Crystal & Symmetry & Method & Remark & Result & measured \\
\hline
MnTaO4 & P-1 & hybrid DFT (HSE06) & - & calculated least direct gap 3.03 eV; calculated band gap with spin-orbit coupling 2.99 eV & - \\
Ga2SiSe & I-42d & hybrid DFT (HSE06) & - & calculated least direct gap 1.78 eV; calculated band gap with spin-orbit coupling 1.65 eV; density 4.38 g/cm³; energy above competing phases 43 meV/atom & - \\
Sr2SiO3Cl2 & I4/m & hybrid DFT (HSE06) & - & calculated least direct gap 6.69 eV & - \\
Ag2MgGeO4 & Pc & hybrid DFT (HSE06) & - & calculated least direct gap 2.32 eV & - \\
Li3TaO4 & P2/c & r2SCANh & - & calculated least direct gap 6.14 eV; density 5.97 g/cm³; energy above competing phases -24 meV/atom & Li3TaO4 (alloy, Fm-3m): smallest direct gap = 4.95 eV (diffuse reflectance) \\
stillwellite-type LaGeBO5 & P31 & hybrid DFT (HSE06) & - & calculated least direct gap 6.10 eV; calculated band gap with spin-orbit coupling 6.09 eV & - \\
Mo2O3 & R-3c & hybrid DFT (HSE06) & - & calculated least direct gap 0.39 eV; density 7.42 g/cm³ & - \\
Cu3ScSe3 & R-3 & hybrid DFT (HSE06) & - & calculated least direct gap 1.91 eV; calculated band gap with spin-orbit coupling 1.67 eV; density 5.95 g/cm³; energy above competing phases -10 meV/atom & Cu3ScSe3 (trigonal, Cu2Gd2/3Se2 type): density = 6.34 g/cm³ (X-ray) \\
ZnTiN2 & P3m1 & hybrid DFT (HSE06) & - & calculated least direct gap 2.49 eV & - \\
SbF3 & Ama2 & hybrid DFT (HSE06) & - & calculated least direct gap 6.11 eV; calculated band gap with spin-orbit coupling 5.61 eV & optical gap = 4.3 eV (UV-vis-NIR absorption edge) \\
YGeTe3 & R-3 & hybrid DFT (HSE06) & - & calculated least direct gap 1.62 eV & - \\
Lu2MnTiO6 & P21/c & r2SCAN+U & - & calculated least direct gap 2.16 eV & - \\
KMg2FeAlSi3O12 & P1 & hybrid DFT (HSE06) & - & calculated least direct gap 3.21 eV & - \\
ordered In0.75Al0.25Sb & P-43m & HSEsol & - & calculated least direct gap 0.90 eV; calculated band gap with spin-orbit coupling 0.65 eV; density 5.48 g/cm³; energy above competing phases 7 meV/atom & - \\
InAsTe3 & R3m & hybrid DFT (HSE06) & - & calculated least direct gap 0.91 eV & - \\
BaMo3O10 & P21/c & r2SCANh & - & calculated least direct gap 3.64 eV; calculated band gap with spin-orbit coupling 3.60 eV; density 5.03 g/cm³; energy above competing phases 5 meV/atom & - \\
BaW2O6 & C2/m & hybrid DFT (HSE06) & - & calculated least direct gap 2.60 eV; density 7.35 g/cm³; energy above competing phases 56 meV/atom & - \\
SrTi(BO3)2 & R-3 & hybrid DFT (HSE06) & - & calculated least direct gap 5.01 eV; calculated band gap with spin-orbit coupling 4.88 eV; density 3.73 g/cm³; energy above competing phases 6 meV/atom & - \\
La3ErO6 & R-3 & hybrid DFT (HSE06) & 4f levels left out & calculated least direct gap 5.40 eV; calculated band gap with spin-orbit coupling 5.37 eV & - \\
CaTi2SnO6 & Pmm2 & hybrid DFT (HSE06) & - & calculated least direct gap 3.37 eV; density 4.37 g/cm³ & - \\
Ba3Fe2O6 & R-3 & hybrid DFT (HSE06) & - & calculated least direct gap 4.22 eV & - \\
sodalite-type Mg4P6N12S & - & hybrid DFT (HSE06) & - & calculated least direct gap 6.44 eV & - \\
ordered InAs0.25P0.75 & Amm2 & r2SCAN+rVV10 & - & calculated least direct gap 0.77 eV & - \\
rock-salt PbTe & - & hybrid DFT (HSE06) & - & calculated least direct gap 1.15 eV; calculated band gap with spin-orbit coupling 0.19 eV & smallest direct gap = 0.32 eV (rocksalt, 300 K, direct), band gap = 0.31 eV (cubic, 298 K) \\